HSE06@PBE gives cubic LaAlO₃ [Pm3̄m, cubic] (+3% strain along [111], no Poisson relaxation) a calculated lowest direct bandgap of 5.222 eV. Experiment gives unstrained LaAlO3 (R-3c) a band gap of 5.6 eV (single crystal, optical measurement).
HSE06@PBE gives a sheet of WMoSe4 (on the lattice of WMoS4) a calculated lowest direct bandgap of 1.923 eV.
GGA-PBE predicts that ScPb2BiO6 [Fm-3m] has a calculated lowest direct bandgap of 1.765 eV.
GGA-PBE gives HfZrO4 [P4/nbm] a calculated lowest direct bandgap of 3.978 eV.
HSE06 gives ordered In₀.₂₅Ga₀.₂₅Al₀.₅As₀.₇₅Sb₀.₂₅ [P2₁, monoclinic] (under an applied pressure of 1.5 GPa) a calculated lowest direct bandgap of 1.509 eV.
GGA-PBE gives ordered Rb₀.₇₅Cs₀.₂₅Cl₀.₇₅I₀.₂₅ [Pm3̄m, cubic] (-2% [110] uniaxial strain) a calculated lowest direct bandgap of 4.368 eV.
r²SCAN predicts that SrPbZrHfO₆ [I4̄, tetragonal] (cell parameters taken from SrPbZrTiO₆) has a calculated lowest direct bandgap of 3.968 eV.
vdW-DF-C09 predicts that GeSi2N4 [P21/m] (at 10 GPa) has a calculated lowest direct bandgap of 4.139 eV.
GGA-PBE predicts that the silver scandium fluoride AgScF₄ [P4/mmm, tetragonal] has a calculated lowest direct bandgap of 2.477 eV.
HSE06@PBE gives a two-dimensional crystal of ordered MoS₀.₅Se₁.₅ (uniaxial strain of -3% parallel to the shortest primitive vector) a calculated lowest direct bandgap of 2.065 eV.
GGA-PBEsol gives Ca₃BN₃ [P4/mmm, tetragonal] (+2.25% strain along [100], no Poisson relaxation) a calculated lowest direct bandgap of 0.432 eV.
GW (G₀W₀@PBE) predicts that ordered Hf₀.₅Zr₀.₂₅Ti₀.₂₅O₂ [P4̄2m, tetragonal] has a calculated lowest direct bandgap of 5.289 eV.
HSE06@PBE gives the lead cadmium sulfide PbCdS₂ [P3m1, trigonal] (cell parameters taken from PbCdSe₂) a calculated lowest direct bandgap of 2.372 eV.
HSE06@PBE predicts that Ga4SeS3 [P3m1] (+1.6% biaxial strain in the (0001) plane, other dimensions held) has a calculated lowest direct bandgap of 1.802 eV.
PBE0@PBE predicts that CaCN2 [R-3m] (+1% biaxial strain in the (0001) plane) has a calculated lowest direct bandgap of 6.338 eV.
HSE06 predicts that ordered K₀.₅Li₀.₅NbO₃ [R3m, rhombohedral] has a calculated lowest direct bandgap of 3.432 eV.
GGA-PBEsol predicts that the lutetium silver vanadium oxide LuAgV₄O₁₂ [P1̄, triclinic] ((001) in-plane biaxial strain of -1%) has a calculated lowest direct bandgap of 1.438 eV.
GLLB-SC gives zinc-blende AgCl a calculated lowest direct bandgap of 3.139 eV. In the lab, AgCl (Fm-3m) shows a smallest direct gap of 5.1 eV (roughly, at an unstated temperature, from the absorption edge).
HSE06@PBE gives the zinc telluride ZnTe [P6₃mc, hexagonal] ((0001) in-plane biaxial strain of -1%) a calculated lowest direct bandgap of 2.246 eV. As measured, unstrained ZnTe (F-43m) has a band gap of 2.28 eV (298 K).
MS2 gives AlBP₂ [P3m1, trigonal] a calculated lowest direct bandgap of 1.826 eV.
GGA-PBEsol gives Pb5SSe4 [R3m] a calculated lowest direct bandgap of 1.051 eV.
GGA-PBEsol gives BaBiO₂Br [I4mm, tetragonal] (+2% [110] uniaxial strain) a calculated lowest direct bandgap of 2.134 eV.
GW (G₀W₀@PBEsol) gives ZrSSe [P3m1] a calculated lowest direct bandgap of 2.054 eV.
BLYP predicts that the lithium silver chloride Li₂AgCl₃ [C2/m, monoclinic] has a calculated lowest direct bandgap of 3.317 eV.
HSE06@PBE gives the barium tin hafnium oxide BaSnHf₂O₆ [Pmm2, orthorhombic] a calculated lowest direct bandgap of 4.232 eV.
PBE0 gives Ga3SbAs2 [P3m1] a calculated lowest direct bandgap of 1.200 eV.
LDA gives ordered In₀.₅Ga₀.₅S₀.₅Se₀.₅ [Pm, monoclinic] a calculated lowest direct bandgap of 0.450 eV.
HSEsol gives GeScSbS4 [R3m] a calculated lowest direct bandgap of 0.676 eV.
TPSS gives the lead zirconium oxide PbZrO₃ [Amm2, orthorhombic] a calculated lowest direct bandgap of 2.923 eV.
GFN1-xTB (tight binding) gives GaB₅P₆ [Cm, monoclinic] a calculated lowest direct bandgap of 0.586 eV.
GW (G₀W₀@PBEsol) predicts that theta-Al₂O₃ [C2/m, monoclinic] has a calculated lowest direct bandgap of 7.342 eV. In the lab, Al2O3 (sapphire, R-3c) shows a band gap of 8.86 eV (perpendicular orientation).
PW91 predicts that the lanthanum silver oxide LaAgO₂ [P6₃/mmc, hexagonal] (under an applied pressure of 20 GPa) has a calculated lowest direct bandgap of 3.000 eV.